Simulation summary

crystal; symmetry; case; lab value; theory; remark; result
NdS; Fm-3m; -; -; MACE-MPA-0 (machine-learned potential); -; B0 83 GPa
Ba3ZrRu2O9; P-3m1, trigonal; -; -; GGA-PBE; -; calculated band gap 0.00 eV
Ag2NiSn; Pmm2, orthorhombic; -; -; GGA-PBE; -; E_form 0.10 eV atom⁻¹
cubic gallium nitride; -; -; highest zone-centre phonon 552 cm⁻¹; SevenNet-0 (machine-learned potential); without LO-TO splitting; highest-frequency Γ mode without LO–TO splitting 471 cm^-1
Sc3C2I; P-3m1, trigonal; -; -; WC; -; atomic volume 16.5 Å³ per atom
BaC2 (barium carbide); P6/mmm, hexagonal; -; BaC2 (I4/mmm): formation enthalpy -74.9 kJ/mol, or -0.259 eV/atom (298.15 K); LDA; -; E_form 1.24 eV atom⁻¹
PtS2 (platinum disulfide); P-3m1, trigonal; -; volume 18.26 Å³/atom (diffraction); GFN1-xTB (tight binding); -; atomic volume 16.1 Å³ per atom
BAlNSb; Pmm2, orthorhombic; at 12 GPa; -; LDA; -; "N(E) within ~0.2 eV of EF 0.203 states/eV per atom; average electron speed at the Fermi level 8.065 10⁵ m/s"